Experiment gives unstrained SiO2 (C2/c) a volume of 11.38 Å³/atom (diffraction). non-SCC DFTB (tight binding) gives coesite (silica) (space group C2/c) (biaxial ε∥ = -1.2%, (100) plane) a volume of 10.8 Å³/atom.
PET-OMat-S (machine-learned potential) predicts that Ag3TaSSe3 (space group R3m) has a shear modulus (Hill average) of 10.25 GPa, a Young's modulus (Hill average) of 26.52 GPa, an elastic constant C11 of 33.40 GPa, an elastic constant C12 of 12.75 GPa, an elastic constant C13 of 16.88 GPa and an elastic constant C33 of 32.70 GPa.
HSE06 gives LiAgIn2S4 (space group I-4) (lattice fixed to that of LiAgGa2S4) a theoretical band gap of 2.66 eV.
PET-OMAD-S (machine-learned potential) gives ordered Zr0.5Ti0.5N (space group Pmmn) a shear modulus (Hill average) of 136.4 GPa, a Young's modulus (Hill average) of 345.7 GPa, a Poisson's ratio (Hill average) of 0.267, a longitudinal speed of sound in a polycrystal of 8.093 km/s, a transverse speed of sound in a polycrystal of 4.562 km/s and an elastic Debye temperature of 688.2 K.
PET-OMat-S (machine-learned potential) predicts that LaZr3 (space group P4/mmm) has a lowest optical phonon at the zone centre (negative if imaginary) of 61.77 cm⁻¹.
PBEsol gives HgRhNiIn (space group F-43m) (lattice fixed to that of MgRhNiIn) a lowest optical phonon at the zone centre (negative if imaginary) of 141.3 cm⁻¹.
In experiments on unstrained MoB (I41/amd), the volume is 10.23 Å³/atom (diffraction). r2SCAN gives β-MoB (space group Cmcm) (+1% biaxial strain in the (010) plane) a volume of 10.4 Å³/atom.
PBEsol+SOC predicts that TaTiNi2Ge4 (space group P4mm) (at 10 GPa) has a density of states within about 0.2 eV of the Fermi level of 0.734 states/eV per atom, a largest spin moment on one atom of 0.150 μB and a largest orbital moment on one atom, in size of 0.016 μB.